{"compound": "orthorhombic Ag2Au2Pd", "space_group": "Pmmm, #47", "system": "1 + 1 superlattice", "method": "PBEsol", "formation energy from the elements [eV atom⁻¹]": -0.1}
{"compound": "tetragonal Al2GeLaZn", "space_group": "I4mm, #107", "method": "r2SCAN", "cell parameter a [Å]": 4.256, "unit cell dimension c [Å]": 10.98, "mass per unit volume [g/cm³]": 5.525, "mean distance to the closest neighbouring atom [Å]": 2.662, "mean bond length at the Al site for 8-fold coordination [Å]": 2.804}
{"compound": "SnGeO4", "space_group": "Cmmm", "method": "HSE06+BSE", "index of refraction at 589 nm (excitons included)": 2.064}
{"compound": "monoclinic S4TaY", "space_group": "P2/m, #10", "method": "SevenNet-0+D3(BJ) (machine-learned potential)", "formation energy from the elements [eV atom⁻¹]": -1.4}
{"compound": "1T-HfTe2", "space_group": "P-3m1, #164", "method": "LDA", "K_0 [GPa]": 40}
{"compound": "tetragonal Al2Be8CoIr", "space_group": "P-4m2, #115", "system": "1 + 1 superlattice", "method": "r2SCAN", "atomic volume [Å^3/atom]": 9}
{"compound": "MnCoGe", "space_group": "P63/mmc", "method": "HSE06", "density of electronic states g(E) within roughly 0.4 eV on either side of the Fermi level [states/eV per atom]": 0.240, "spin polarisation of the electronic states near the Fermi level [%]": -3.11, "highest spin magnetic moment among all atomic sites [Bohr magnetons]": 3.770, "observed": "ordered moment 2.4 μB (hexagonal Ni2In-type, for Mn, NMR)"}
{"compound": "monoclinic Cd2Cs2LaS6Sc", "space_group": "C2/m, #12", "system": "1 + 1 superlattice", "method": "WC", "median ħω of optical transitions [eV]": 5.340}
{"compound": "orthorhombic AuCoCuSn", "space_group": "Pmmm, #47", "method": "OFR2", "remark": "doubtful: it includes the strain energy of another functional's geometry", "formation energy from the elements [eV atom⁻¹]": 0.1}
{"compound": "tetragonal AsPPdY", "space_group": "P4/nmm, #129", "method": "r2SCAN", "atomic volume [Å^3/atom]": 19}
{"compound": "monoclinic S2Se2VZn2", "space_group": "C2, #5", "system": "1 + 1 superlattice", "method": "HSE06", "highest spin magnetic moment among all atomic sites [Bohr magnetons]": 1.140}
{"compound": "TaMoRh2", "space_group": "P4/mmm", "system": "1 + 1 superlattice", "method": "PBEsol", "density of electronic states g(E) within roughly 0.4 eV on either side of the Fermi level [states/eV per atom]": 0.707, "shear modulus (VRH average) [GPa]": 121.3, "Young's modulus E in the Hill approximation [GPa]": 317.8, "elastic tensor component C11 [GPa]": 506.9, "elastic tensor component C12 [GPa]": 126.0, "elastic tensor component C13 [GPa]": 193.3}